Calculated properties

- cadmium sulfide CdS (P6₃mc, No. 186): HSE06 hybrid DFT theoretical smallest direct gap 2.262 eV; vs expt.: CdS (F-43m): band gap = 2.5 eV
- CrB-type AlHf (Cmcm, No. 63), under 20 GPa pressure: DFT (PBEsol) volume 16 Å³/atom
- Fe5Co2 (Fmmm), +2.4% biaxial strain in the (001) plane, other dimensions held: DFT (PBEsol) net magnetic moment 2.3 μB/atom
- Al₃In₃PAs₅ (P3m1, No. 156), (0001) plane strained biaxially by +1.5%: DFT-LDA hole mass (harmonic mean over directions) 0.115 m_e, energy relative to the unstrained cell 4.734 meV/atom, mean in-plane stress, positive in tension 2.055 GPa
- zinc-blende ZnS (F4̄3m, No. 216): DFT (PBE) (remark: doubtful: it includes the strain energy of another functional's geometry) formation energy -0.8 eV/atom; vs expt.: formation enthalpy = -205.98 kJ/mol, or -1.0674 eV/atom (sphalerite, 298.15 K)
- CoMnOS (Cm, No. 8): DFT (PBE) largest spin moment on one atom 4.060 μB
- FeB-type HfSi (Pnma, No. 62), (001) plane strained biaxially by -3%: r2SCAN meta-GGA density of states within about 0.2 eV of the Fermi level 0.219 states/eV per atom
- hafnium titanium oxide HfTiO₄ (I4̄m2, No. 119), under uniaxial strain of +1% in the [001] direction: DFT (PBEsol) volume 13 Å³/atom
- alpha-MnS (Fm3̄m, No. 225): WC (remark: not the ground state) net magnetic moment 2.2 μB/atom
- L12 Au₃Fe: r2SCAN meta-GGA (remark: not the ground state) density of states within about 0.2 eV of the Fermi level 1.160 states/eV per atom, spin polarisation near the Fermi level -75.02 %, largest spin moment on one atom 3.274 μB; vs expt.: Au3Fe (alloy, Fm-3m): ordered moment = 3 μB (for Fe, SQUID magnetometry)
- vacancy-ordered double perovskite Cs2PtCl6 (Fm-3m): DFT (PBEsol) volume 29 Å³/atom; vs expt.: volume = 29.35 Å³/atom (diffraction)
- lead strontium hafnium oxide PbSrHf₂O₆ (Pmm2, No. 25), [010]–[100] shear strain: +2.25%: DFT (PBE) (remark: doubtful) hole mass (harmonic mean over directions) 1.734 m_e
- NiLiP₂O₇ (C2, No. 5), (100) plane strained biaxially by +1.6%: SevenNet-0 (machine-learned potential) energy relative to the unstrained cell 2.069 meV/atom, mean in-plane stress, positive in tension 1.878 GPa
- zirconium chromium nitride ZrCrN₂ (P4/mmm, No. 123): DFT (PBE) bulk modulus 226 GPa
- cadmium zinc oxide CdZnO₂ (P3m1, No. 156), (0001) plane strained biaxially by +0.75%: DFT (PBE) lowest optical phonon at the zone centre (negative if imaginary) 68.31 cm⁻¹
- beta-Si₃N₄ (P6₃/m, No. 176), under uniaxial strain of -1.5% in the [0001] direction: DFT (PBE) (remark: doubtful) mean electron effective mass 0.71 m_e; vs expt.: Si3N4 (amorphous): electron mass = 0.5 m_e (film, approximate value)